crystal; space group; case; theory; theoretical lowest direct band-gap energy E_dir [eV]; expt.
PbCaO2; Pnma; at 8 GPa; vdW-DF; 2.217; -
Ca2PI; R-3m; -; HSEsol; 2.598; -
BaZrN2; I-42d; -; DSH; 3.362; BaZrN2 (P4/nmm): smallest direct gap = 1.99 eV (298 K, diffuse reflectance)
RuPSe; P21/c; on the lattice of RuAsSe; CAM-B3LYP; 3.957; -
LiNaO; P4/nmm; -; GW (G0W0@HSE06); 4.645; -
MgCdZnTe3; Imm2; -; HSE06 hybrid DFT; 2.143; -
BeTe; P-3m1; -; PBEsol+D3(BJ); 2.472; BeTe (F-43m): smallest direct gap = 4.2 eV
GaAl2N3; Imm2; +2% biaxial strain in the (001) plane, other dimensions held; DD-r²SCANH; 4.938; GaAl2N3 (alloy, P63mc): band gap = 4.87 eV (film, optical transmittance and reflectance)
CdHgZn3Te5; R3m; -; r2SCAN meta-GGA; 0.805; -
BaSeO4; I41/amd; on the lattice of SrSeO4; r2SCAN meta-GGA; 5.223; -
MgHg4Se5; I-4m2; on the lattice of MgHg4S5; HSE06 hybrid DFT; 0.683; -
MoSnO4; P213; -; HSE06 hybrid DFT; 3.970; -